Simulation summary

Compound	Space group	System	Functional	Remark	Result	experiment
Sn3STe2	I4/mmm	on the lattice of Zn3STe2	DFT (LDA)	-	theoretical bandgap 0.00 eV	-
InGa5Te5Se	-	isolated sheet	DFT-PBE	-	theoretical bandgap 1.28 eV	-
tetragonal BaTiO3	-	-2.4% biaxial strain in the (110) plane	DFT-PBE	-	volume per atom 12.9 Å³ per atom	unstrained BaTiO3 (P4mm): volume 12.86 Å³/atom (diffraction)
ZnSnBr6	-	isolated sheet	LDA+U	-	ionisation energy 7.17 eV	-
CsRbGe2Cl6	Pm	+1.6% uniaxial strain along [100]	DFT-PBE	doubtful	orientationally averaged effective hole mass (harmonic average) 2.492 m₀	-
alpha′-Ag3In	Pm-3m	+3% uniaxial strain along [001]	DFT (LDA)	doubtful: the k-mesh, or the interpolation on it, may be too coarse	E(ε) − E(0) -0.817 meV/atom; σ_uniaxial (tensile > 0) 0.402 GPa	-
KNiTiF7	Cmcm	-	DFT-r2SCAN	-	largest local magnetic moment (spin contribution) 1.780 μ_B	-
As3Se2S	P-3m1	at 10 GPa	DFT-PBEsol	-	theoretical bandgap 0.00 eV	-
WVS2Se2	P-6m2	-	PBE+D3(BJ)	-	density of states within about 0.2 eV of the Fermi energy 0.235 states/eV per atom; near-EF spin polarization -7.44 %; largest local magnetic moment (spin contribution) 0.797 μ_B	-
Al2SeS	Pmn21	-	MACE-MPA-0 (machine-learned potential)	doubtful: it relaxed to a cell whose proportions differ from the given one's by over 8%; without LO-TO splitting	highest-frequency Γ mode without LO–TO splitting 386 cm-1	-
SnS2	Pa-3	-	LDA (VWN)	doubtful: it includes the strain energy of another functional's geometry	E − E(Fd-3m) 191.4 meV/atom	-
CoSn2	I4/mcm	+3% biaxial strain in the (001) plane	PET-OMat-S (machine-learned potential)	-	E(ε) − E(0) 19.21 meV/atom; average in-plane stress (tensile positive) 5.191 GPa	-